Simulation summary

MS1 gives CaAuInGa in Cmc21, No. 36 (remark: doubtful: it includes the strain energy of another functional's geometry) a formation energy of -0.63 eV per atom.

MACE-MPA-0 (machine-learned potential) predicts that MgCdHgTe3 in Cm has a formation energy of -0.52 eV per atom.

MS0 predicts that Cs2Rb2TeSSe4 in Cm has a formation energy of -0.93 eV per atom.

r2SCAN+rVV10 predicts that Mg2Cr2O7 in C2/m, No. 12 has a formation energy of -2.37 eV per atom.

TM gives AuAsTe in C2/m (remark: doubtful: it includes the strain energy of another functional's geometry) a formation energy of 0.09 eV per atom.

LDA gives ScInGa2O6 in Imm2, No. 44 (remark: doubtful: it includes the strain energy of another functional's geometry) a formation energy of -2.66 eV per atom.

PET-OMat-S (machine-learned potential) gives TiNiAl2 in P3m1, No. 156 a formation energy of -0.21 eV per atom.

Experimentally, MgMoO4 (C2/m) has a formation enthalpy of -1400 kJ/mol (298 K, Kubaschewski's thermochemical tables). r2SCAN+D3(BJ)-ATM gives wolframite-type MgMoO4 in P2/c, No. 13 a formation energy of -2.50 eV per atom.

PBEsol predicts that BeZn4Se3Te2 in Imm2, No. 44 has a formation energy of -0.54 eV per atom.

optPBE-vdW predicts that TaSn2 in P6222, No. 180 (remark: doubtful: it includes the strain energy of another functional's geometry) has a formation energy of 0.18 eV per atom.

PET-OMat-S (machine-learned potential) gives MgScPt in P-62m, No. 189 a formation energy of -0.88 eV per atom.

PET-OMat-S (machine-learned potential) predicts that Hf2TaNi in P4/mmm, No. 123 has a formation energy of -0.19 eV per atom.

SevenNet-l3i5 (machine-learned potential) predicts that LaPTe in Pnma, No. 62 has a formation energy of -1.26 eV per atom.

PET-MAD-S 1.6 (machine-learned potential) predicts that ordered Cd0.6Zn0.4Te in Cm, No. 8 has a formation energy of -0.58 eV per atom.

HSE06 gives Cu4Zn2SiGeS8 in Amm2, No. 38 a formation energy of -0.63 eV per atom.

OFR2 gives perovskite LaScO3 (remark: doubtful: it includes the strain energy of another functional's geometry) a formation energy of -3.68 eV per atom.

PBEsol gives PtNi3Al4 in I4/mmm a formation energy of -0.74 eV per atom.

r2SCAN+SOC gives Fr3CuAg2Sb2 in C2/m, No. 12 a formation energy of -0.34 eV per atom.

rev-vdW-DF2 gives PtSeS in P2/m, No. 10 a formation energy of -0.41 eV per atom.

PBEsol predicts that Ni2Se3 in R-3c, No. 167 has a formation energy of -0.31 eV per atom.

MACE-MPA-0 (machine-learned potential) gives Sc2Co3CuAu3 in Cm, No. 8 a formation energy of -0.35 eV per atom.

GAM gives SrSiVBiO8 in P3, No. 143 a formation energy of -1.72 eV per atom.

r2SCAN predicts that MgB2GeO6 in R-3, No. 148 has a formation energy of -2.48 eV per atom.

PET-OMAD-S (machine-learned potential) predicts that VW in P4/nmm has a formation energy of -0.06 eV per atom.